First-principles data

| Crystal | Symmetry | Case | Method | Remark | Result | measured |
|---|---|---|---|---|---|---|
| MgTiW3N6 (magnesium titanium tungsten nitride) | P6_322 | - | r2SCAN meta-GGA | - | mean atomic volume 10.2 Å³ per atom | - |
| ScPtGa | Pnma | - | r2SCAN meta-GGA | - | total magnetic moment per atom 0.00 μ_B/atom | - |
| Ga2Te2Se | Imm2 | - | HSE06+D3 | - | heat of formation -0.47 eV per atom | - |
| La3CuO5 (lanthanum copper oxide) | Pm | element: O, temperature: 1200, vacancies: 2 | PET-MAD corrected by r²SCAN, by classical dynamics | an upper limit | log₁₀ of the oxygen self-diffusion coefficient (or its upper limit) from molecular dynamics with a DFT-corrected interatomic potential at 1200 K with 2% of O sites vacant -7.29 cm²/s; base-10 logarithm of the partial ionic conductivity of oxygen at 1200 K with 2% of O sites unoccupied (value or upper bound) -2.02 log₁₀ of S/cm | - |
| CaP3O8F | P2_1 | - | r2SCAN meta-GGA | - | density 2.65 g/cm³; E_compound − E_competing phases 5 meV/atom; cohesive energy 5.37 eV per atom | - |
| MgBeC (magnesium beryllium carbide) | P4/nmm | - | TASK | - | calculated min. direct gap minus Eg (TASK mGGA) 0.28 eV | - |
| Th3Pt4Cu4 intermetallic | Immm | - | r2SCAN meta-GGA | - | mean atomic volume 19.0 Å³ per atom | - |
| Zr4Te3 (zirconium telluride) | C2/m | - | r2SCAN meta-GGA | - | mean atomic volume 26.9 Å³ per atom | - |
| K2Cu9S6 (potassium copper sulfide) | Amm2 | - | r2SCAN meta-GGA | - | density 4.66 g/cm³; cohesive energy 3.67 eV per atom; density of states at the Fermi energy 0.178 per eV per atom | - |
| PdPb2 intermetallic | P-3m1 | - | r2SCAN meta-GGA | - | total magnetic moment per atom 0.00 μ_B/atom | - |
| M'-LuTaO4 | P2/c | - | r2SCAN meta-GGA | without LO-TO splitting | ω_max(Γ) 821 cm-1 | - |
| ThPtSi (thorium platinum silicide) | I4_1md | (112) slab | r²SCAN+rVV10 | - | surface energy γ 1.56 J m⁻² | - |
| HfO2: the (−111) surface of monoclinic HfO2 with 3 F, 1 O and 2 H added, structure f59f0e | - | - | r2SCAN meta-GGA | - | energy relative to the initial configuration -1.29 eV | - |
| CuI, doped with 10^19.5 cm⁻³ Li, grown at 350 °C with anion share 0.8 | - | - | HSE (33% exact exchange) with PBEsol spin-orbit shift | - | acceptor energy level 0.150 eV | - |
| bismuth(III) phosphate | C222_1 | - | r2SCAN meta-GGA | - | total magnetic moment per atom 0.00 μ_B/atom | - |
| LiPt3B (lithium platinum boride) | P-62m | - | r2SCAN meta-GGA | - | density 13.79 g/cm³; E_compound − E_competing phases 115 meV/atom; cohesive energy 5.40 eV per atom; density of states at the Fermi energy 0.31 per eV per atom | - |
| Rh3Si2Te4 | Pbca | - | r²SCAN+rVV10 | - | density 8.00 g/cm³; E_compound − E_competing phases 151 meV/atom; cohesive energy 4.52 eV per atom; density of states at the Fermi energy 0.55 per eV per atom | - |
| SrPd2As2 (strontium palladium arsenide) | I4/mmm | - | r2SCAN meta-GGA | - | total magnetic moment per atom 0.00 μ_B/atom | - |
| hBN with C on B(0,0) B(1,0) B(2,0) N(-1,-1) N(0,0) N(1,-1) at (−1, −1)% strain | - | - | r²SCAN Berry phase and orbital centroids | - | dipole moment difference between excited and ground states 18.5 D | - |
| SrBe2Si2O7 | Pmn2_1 | - | GGA-PBEsol | - | density 3.56 g/cm³ | - |
| KBaCa2Sb2F | Cmcm | - | r2SCAN meta-GGA | - | heat of formation -1.80 eV per atom | - |
| SrRe2P2 (strontium rhenium phosphide) | I4/mmm | - | r2SCAN meta-GGA | - | total magnetic moment per atom 0.00 μ_B/atom | - |
| Co3P4 (cobalt phosphide) | C2/m | - | r2SCAN meta-GGA | - | density 5.91 g/cm³; E_compound − E_competing phases 78 meV/atom; cohesive energy 4.39 eV per atom; density of states at the Fermi energy 0.33 per eV per atom | - |
| ErZrOs2 intermetallic | P4/mmm | - | GGA-PBEsol | - | density 14.93 g/cm³; density of states at the Fermi energy 0.44 per eV per atom | - |
| TaO(AsO4) | P4/n | ion: Li, by: interstitial, directions: 3 | r²SCAN (on a learned potential's structures, which DFT didn't relax again where its forces were small, with any size correction from that potential's own relaxations) | - | migration energy Em for 3D diffusion of Li_i 0.83 eV | - |
| zinc | P-3m1 | - | GGA-PBEsol | - | mean atomic volume 14.2 Å³ per atom | Zn (P63/mmc): volume = 15.21 Å³/atom (diffraction) |
| Pb5Sn4Te10 (lead tin telluride) | C2/m | (001) slab | r2SCAN meta-GGA | - | vacuum work function 5.31 eV | - |
| KW2P3 (potassium tungsten phosphide) | P6_3/mmc | (0001) slab | GGA-PBE | - | vacuum work function 1.92 eV | - |
| SiGe alloy (Ge fraction: 5%, dopant: B, doping level: 10^20.41/cm³, growth temperature: 900 °C) | - | - | Our DFT code (r²SCAN) | an upper limit | log10 of the compensating charge concentration in cm⁻³ 12 | - |
| sulfur-doped Al36Ga10B2N48 subjected to −1% strain | - | - | VASP (PBEsol, Makov-Payne) | - | depth of the (+1/−1) charge-state transition level -0.0698 eV; photoionization energy 0.721 eV | - |
| As on Ge(111) at +2.5% strain | - | - | Our DFT code (LDA) | counted from the hydrogen-terminated face | additional surface stress 1.92 N/m | - |
| Os(0001) at 250 °C and 100 Pa | - | - | VASP (RPBE) | - | minimum exchange energy with the second layer 0.00 eV; activation energy for O + H 1.48 eV; activation energy for OH + H 0.95 eV; log10 of the surface cleaning time in seconds 2.86 | - |